WCl5 [C2/m]
functional: r2SCAN+rVV10//rev-vdW-DF2
remark: not checked against measurements; open d shells are described poorly without a U
ΔE_f: -1.10 eV atom⁻¹
observed: formation enthalpy = -512.96 kJ/mol (single crystal, 298.15 K, from gas enthalpy less sublimation heat, uncertainty 41.8, vapour pressure)

Ta3P [P42/nbc, tetragonal]
functional: RPBE//rev-vdW-DF2
remark: not checked against measurements
ΔE_f (from solid Ta and black phosphorus): -0.60 eV atom⁻¹

β-RuP4
functional: RPBE//rev-vdW-DF2
remark: not checked against measurements
ΔE_f (from solid Ru and black phosphorus): -0.46 eV atom⁻¹

zinc blende CoN
functional: rev-vdW-DF2
remark: not checked against measurements; has imaginary modes
ΔE_f: 0.00 eV atom⁻¹

WCl4 [C2/m, monoclinic]
functional: optB88-vdW//rev-vdW-DF2
remark: not checked against measurements; has imaginary modes
ΔE_f: -1.10 eV atom⁻¹
observed: formation enthalpy = -443.1 kJ/mol (298 K)

beta-Si3N4 [P63/m]
functional: rev-vdW-DF2
remark: not checked against measurements; has imaginary modes
ΔE_f: -1.19 eV atom⁻¹
observed: formation enthalpy = -828 kJ/mol (powder, 298.15 K, fluorine combustion calorimetry)

Pt3O4 [Pm-3n, cubic]
functional: RPBE//rev-vdW-DF2
remark: not checked against measurements; open d shells are described poorly without a U
ΔE_f: -0.29 eV atom⁻¹
observed: Pt3O4 (phase not stated): formation enthalpy = -39 kcal/mol (298 K)

RuAl6 [Cmcm, orthorhombic]
functional: optB88-vdW//rev-vdW-DF2
remark: has imaginary modes
ΔE_f: -0.33 eV atom⁻¹